Calculated properties

Calculations on Rb2Sb2OSe3 [P1] with r2SCAN yield an atomic volume of 34 A^3/atom.
Calculations on D019 MoIr3 (+1.5% uniaxial deformation along [1-100]) with PBEsol yield an atomic volume of 14 A^3/atom. As measured, unstrained MoIr3 (P63/mmc) has a volume of 14.29 Å³/atom (diffraction).